Simulation summary

Task: estimate the WC result for TiAuAl (F-43m).
Answer: mean electron effective mass 0.59 m_e

Q: What does GGA-PBEsol give for MgCd3S2Te2(010) surface (Cm, monoclinic) (film 4.3 angstroms in thickness)?
A: The surface energy is 0.30 J/m2.

Q: What does BLYP give for the (10-10) surface of BaRh2Sn (P63/mmc) (11.8 Å film) (remark: doubtful: it includes the strain energy of another functional's geometry)?
A: The surface energy is 1.03 J/m2.

Task: estimate the HSE03 result for a neutral Ru interstitial in SrRuCoO6 (P312) (27-atom cell).
Answer: computed widest gap near the Fermi level 0.389 eV, computed gap between filled and empty levels 0.288 eV, net spin moment of the cell 3 μB and largest spin moment on one atom 1.927 μB

Task: estimate the TASK result for Hg2ZnSTe2(11-20) surface (P3m1, trigonal) (film 8.7 angstroms in thickness).
Answer: electron affinity 3.84 eV

Q: What does HSE give for zircon-type lanthanum vanadate?
A: The lattice constant a is 7.459 Å, the lattice constant c is 6.517 Å, the density is 4.650 g/cm³, the mean distance to the nearest neighbour is 1.832 Å and the mean distance from La to its 8 nearest neighbours is 2.509 Å.
When LaVO4 (I41/amd) is measured, a = 7.457, c = 6.548 Å (powder).

Task: estimate the MS-B86bl result for K substituting for Sc in rocksalt scandium monosulfide (Fm-3m, cubic) (1 of 16 replaced) (remark: doubtful: it includes the strain energy of another functional's geometry).
Answer: substitution energy 1.51 eV

Q: What does LDA give for Li substituting for Au in MgAu2Sn (P4/mmm, tetragonal) (1 of 16 replaced)?
A: The density of states within about 0.4 eV of the Fermi level is 0.347 states/eV per atom.